DFT results

Within HSE06, Mg2LaPt (Cmcm) (remark: doubtful: it includes the strain energy of another functional's geometry) is found to have a formation energy of -0.79 eV per atom.
Ti3Mo2Al (P4/mmm) was studied in SCAN+rVV10 (remark: doubtful: it includes the strain energy of another functional's geometry), where its formation energy equals -0.26 eV per atom.
RuRhTe4 (P21/c) was studied in LDA (remark: doubtful: it includes the strain energy of another functional's geometry), where its formation energy equals -0.40 eV per atom.
Within rVV10, a sheet of MoVTe4 (Cm) (1 layer) is found to have a formation energy of -0.09 eV per atom.
SrCaPd2CuGe3 (P1) was studied in vdW-DF2 (remark: doubtful: it includes the strain energy of another functional's geometry), where its formation energy equals -0.50 eV per atom.
Sc2Ni6B (Fm-3m) was studied in r2SCAN, where its formation energy equals -0.49 eV per atom.
Within LDA, Pd6Al5 (Immm) (remark: doubtful: it includes the strain energy of another functional's geometry) is found to have a formation energy of -0.83 eV per atom.
AuSb2S2 (P21/m) was studied in rVV10, where its formation energy equals -0.23 eV per atom.
Within PET-MAD-S 1.6 (machine-learned potential), ordered Hg0.25Zn0.75Se0.75Te0.25 (Pm) is found to have a formation energy of -0.63 eV per atom.
CsKZnSn (Ama2) was studied in PBEsol, where its formation energy equals -0.16 eV per atom.
Within PET-MAD-S 1.6 (machine-learned potential), ZrGe5N8 (I-4) is found to have a formation energy of -0.31 eV per atom.
Within r2SCAN+rVV10, FeBi2HfO6 (P21/c) (remark: doubtful: it includes the strain energy of another functional's geometry) is found to have a formation energy of -2.03 eV per atom.
A 2D form of Pb2ZnO2Cl2 (C2/m) (number of layers: 1) was studied in LDA (remark: doubtful: it includes the strain energy of another functional's geometry), where its formation energy equals -1.39 eV per atom.
silica (C2/m) was studied in r2SCAN, where its formation energy equals -3.00 eV per atom. When SiO2 (phase not stated) is measured, the formation enthalpy is -217.7 kcal/mol, or -3.147 eV/atom (298 K, crystalline).
ordered Hf0.5Zr0.25Ti0.25N (R-3m) was studied in PET-MAD-S 1.6 (machine-learned potential), where its formation energy equals -1.94 eV per atom.
Within PBEsol, Cd6S4TeSe (C2) is found to have a formation energy of -0.45 eV per atom.
Within r2SCAN+SOC, Hf2Zr2GaSi (C2) is found to have a formation energy of -0.65 eV per atom.
La3SiC2O9F3 (Amm2) was studied in SevenNet-l3i5 (machine-learned potential), where its formation energy equals -2.85 eV per atom.
Within r2SCAN+SOC, copper germanium selenide (Cmc21) (remark: doubtful: it includes the strain energy of another functional's geometry) is found to have a formation energy of -0.28 eV per atom. Experiment gives Cu2GeSe3 (Cc) a formation enthalpy of -170 kJ/mol, or -0.3 eV per atom (at 298 K, by electromotive force measurements).
LaPtGa2Al (Imm2) was studied in PBEsol, where its formation energy equals -0.87 eV per atom.
ordered Mo0.5W0.5Pt2Si3 (Pm) was studied in LDA (remark: doubtful: it includes the strain energy of another functional's geometry), where its formation energy equals -0.64 eV per atom.
Within r2SCAN, Ti2PdN (P63/mmc) is found to have a formation energy of -1.25 eV per atom.
Within PBEsol, Zr3Al2O (P4132) is found to have a formation energy of -1.28 eV per atom.
Within HSE06, Ta6TiC7 (R-3m) is found to have a formation energy of -0.80 eV per atom.
Within r2SCAN, Hf2Mo2C3Si (P3m1) is found to have a formation energy of -0.53 eV per atom.
Within LDA, BiSbSTeSe (Cm) (remark: doubtful: it includes the strain energy of another functional's geometry) is found to have a formation energy of -0.24 eV per atom.
ZnIn2Se3S (Cm) was studied in PET-OMat-S (machine-learned potential), where its formation energy equals -0.61 eV per atom.
Co4ZrNbGe4 (Cmmm) was studied in PET-OMat-S (machine-learned potential), where its formation energy equals -0.32 eV per atom.
Within PET-OMAD-S (machine-learned potential), LiYCu2P2 (P-3m1) is found to have a formation energy of -0.86 eV per atom.
Sr2Ir2Si (C2/c) was studied in PBEsol, where its formation energy equals -0.54 eV per atom.
In3Ga2As2Sb3 (C2) was studied in N12, where its formation energy equals -0.13 eV per atom.
Ti3MoGa2 (Cmmm) was studied in r2SCAN, where its formation energy equals -0.50 eV per atom.